Calculated properties

We ran PBEsol on Cd<sub>2</sub>SnGeO<sub>6</sub> in R3 and found that its calculated smallest direct gap is 0.870 eV.

When ordered Hf<sub>0.75</sub>Ti<sub>0.25</sub>O<sub>2</sub> in P-4m2 is calculated with r2SCAN+rVV10, the CBM effective mass is 1.40 m₀.

When RuMo2Al in Fm-3m is calculated with PBEsol (remark: without LO-TO splitting), the highest-frequency Γ mode without LO–TO splitting is 319 cm⁻¹.

When alpha-Al (at 8 GPa) is calculated with PBE, the electronic DOS in a window of about ±0.2 eV centered on the Fermi energy is 0.361 states/eV per atom and the avg. Fermi velocity v<sub>F</sub> is 14.65 10⁵ m/s.

We ran SevenNet-l3i5+D3(BJ) (machine-learned potential) on Sr<sub>2</sub>Zr<sub>2</sub>OSe<sub>5</sub> in Amm2 (at 3 GPa) and found that its cell volume per atom is 23.8 Å³/atom.

When ε-TiH<sub>2</sub> (+0.5% (110) biaxial strain) is calculated with revPBE (remark: without LO-TO splitting), the highest-frequency Γ mode without LO–TO splitting is 1304 cm⁻¹.

When ordered Si<sub>0.5</sub>Ge<sub>0.5</sub> in P3m1 is calculated with HSE06, the calculated smallest direct gap is 1.142 eV.

Experiment gives HfO2 (monoclinic, P21/c) at ambient pressure a smallest direct gap of 5.61 eV (powder, 300 K, diffuse reflectance). We ran GW (G₀W₀@PBE) on tetragonal HfO<sub>2</sub> (at 8 GPa) and found that its calculated smallest direct gap is 6.313 eV.

When Cs2SnBr2I4 in Imm2 (-0.8% uniaxial strain along [001]) is calculated with PET-OMAD-S (machine-learned potential), the cell volume per atom is 40.5 Å³/atom.

We ran PBE on Pb2ScTaO6 in P4/mmm (at 2 GPa) (remark: doubtful) and found that its CBM effective mass is 0.46 m₀.

We ran SevenNet-l3i5 (machine-learned potential) on GeSi<sub>5</sub>C<sub>6</sub> in P3m1 and found that its cell volume per atom is 10.8 Å³/atom.

We ran r2SCAN on a 2D sheet of Ge<sub>2</sub>Bi<sub>3</sub>SbTe<sub>8</sub> and found that its ionisation energy is 5.19 eV.

We ran r2SCAN on K6IrCrF12 in R-3m (at 8 GPa) and found that its highest spin magnetic moment among all atomic sites is 2.729 Bohr magnetons.

When ZrNbSiGe in Pmm2 is calculated with PBEsol, the volumetric mass density is 6.936 g cm⁻³, the average nearest-neighbor distance is 2.654 angstrom, the lattice parameter a is 3.725 angstrom, the unit-cell parameter b is 7.702 angstrom, the c is 4.754 angstrom and the average distance from the Zr site to its 11 nearest neighbors is 2.901 angstrom.

Measurements on In0.5Ga0.5P (phase not stated) find a band gap of 1.83 eV (p-type). When CuAu-type In<sub>0.5</sub>Ga<sub>0.5</sub>P is calculated with PBEsol, the calculated E<sub>g</sub> is 0.67 eV.

We ran GW (G₀W₀@PBE) on ordered Si<sub>0.5</sub>Sn<sub>0.5</sub> in P6<sub>3</sub>mc and found that its calculated smallest direct gap is 0.485 eV.

When CoPbH<sub>3</sub> in Cmcm (at 2 GPa) is calculated with rVV10, the lattice parameter a is 3.286 angstrom, the unit-cell parameter b is 13.61 angstrom, the c is 4.988 angstrom, the volumetric mass density is 8.016 g cm⁻³, the average nearest-neighbor distance is 1.497 angstrom and the shortest bond length from Co to its first coordination sphere is 1.592 angstrom.

When Nb<sub>5</sub>C<sub>2</sub>N<sub>3</sub> in R-3m (at 8 GPa) is calculated with rSCAN, the cell volume per atom is 10.7 Å³/atom.

When In<sub>6</sub>P<sub>5</sub>As in P3m1 is calculated with revPBE, the calculated smallest direct gap is 0.453 eV.

We ran r2SCAN+D3(BJ) on In<sub>2</sub>GaAlP<sub>4</sub> in Cm (in the In<sub>2</sub>GaAlAs<sub>4</sub> lattice) and found that its orientationally averaged effective hole mass (harmonic average) is 0.183 m₀.

When ordered InP<sub>0.5</sub>As<sub>0.5</sub> in P-4m2 (+2.25% [001] uniaxial strain) is calculated with LDA, the strain energy E<sub>s</sub> is 2.338 meV/atom and the uniaxial normal stress (compression negative) is 1.250 GPa.

We ran GFN1-xTB (tight binding) on ordered Ge<sub>0.5</sub>Si<sub>0.5</sub>C in R3m (remark: doubtful: it relaxed to a cell whose proportions differ from the given one's by over 8%) and found that its calculated smallest direct gap is 1.847 eV.

When In2GaAl3N6 in Cm (+1.6% uniaxial strain along [010], other dimensions held) is calculated with PBE+D3, the calculated E<sub>g</sub> is 1.53 eV.

When L10 CuNi in P4/mmm (+1% uniaxial strain along [100]) is calculated with PBEsol, the strain energy E<sub>s</sub> is 0.695 meV/atom and the uniaxial normal stress (compression negative) is 1.846 GPa.

We ran GW (G₀W₀@PBE) on YScInN<sub>3</sub> in P3m1 and found that its calculated E<sub>g</sub> is 1.98 eV.

As measured, K2SeBr6 (Fm-3m) has a volume of 30.91 Å³/atom (diffraction). When K<sub>2</sub>SeBr<sub>6</sub> in Fm-3m is calculated with PET-OMAD-S (machine-learned potential), the cell volume per atom is 30.8 Å³/atom.

We ran PBE+U on Mn<sub>11</sub>ZnO<sub>16</sub> in C2 and found that its cell volume per atom is 11.7 Å³/atom.

We ran PET-OMat-S (machine-learned potential) on LiAgGeS<sub>3</sub> in P2<sub>1</sub> (+1% (001) biaxial strain) and found that its cell volume per atom is 22.1 Å³/atom.

Experimentally, unstrained C (Fd-3m) has a volume of 5.67 Å³/atom (diffraction). When BC8 C (-2.4% (110) biaxial strain) is calculated with Tersoff (force field), the cell volume per atom is 5.2 Å³/atom.

We ran PBEsol on Au<sub>2</sub>MnSn in Fm-3m and found that its calculated E<sub>g</sub> is 0.00 eV.

When VNbO<sub>4</sub> in Cmmm (at 4 GPa) is calculated with PET-OMat-S (machine-learned potential), the cell volume per atom is 11.4 Å³/atom.

When In<sub>2</sub>NP in R3m is calculated with PET-MAD-S 1.6 (machine-learned potential), the cell volume per atom is 20.3 Å³/atom.